Calculated properties

hybrid DFT (HSE06) run on Sn3Te4 (space group R-3m), +0.75% biaxial strain in the (0001) plane finished: density of states within about 0.2 eV of the Fermi level = 0.185 states/eV per atom
DFT-PBEsol run on Hg3WN4 (space group I-42m, tetragonal), +2% uniaxial strain along [001], other dimensions held finished: density of states within about 0.2 eV of the Fermi level = 0.162 states/eV per atom, energy relative to the unstrained cell = 2.452 meV/atom, uniaxial stress, positive in tension = 2.846 GPa
PBEsol+D3(BJ) run on C26H12Se8 (space group P-1, triclinic) finished: hole mass (harmonic mean over directions) = 2.171 m_e
HSE06+D3(BJ) run on C36H30N4 (space group P-1, triclinic), at 2 GPa finished: volume = 8 Å³/atom [lab value: C36H30N4 (P-1) at ambient pressure: volume = 10.29 Å³/atom (296 K, diffraction)]
vdW-DF-cx run on Fe5IrSi2 (space group P-4m2, tetragonal) finished: magnetic moment = 1.2 μB/atom
rev-vdW-DF2 run on Ta8SeS3 (space group I4mm, tetragonal) finished: density of states within about 0.4 eV of the Fermi level = 0.552 states/eV per atom
DFT-PBEsol run on Ru2B3 (space group P63/mmc), +1.12% shear strain between [11-20] and [0001] finished: theoretical band gap = 0.0 eV
DFT (r2SCAN) run on Pb4Cu4TeSSe4 (space group P-1), +1.2% biaxial strain in the (100) plane finished: energy relative to the unstrained cell = 0.797 meV/atom, mean in-plane stress, positive in tension = 0.487 GPa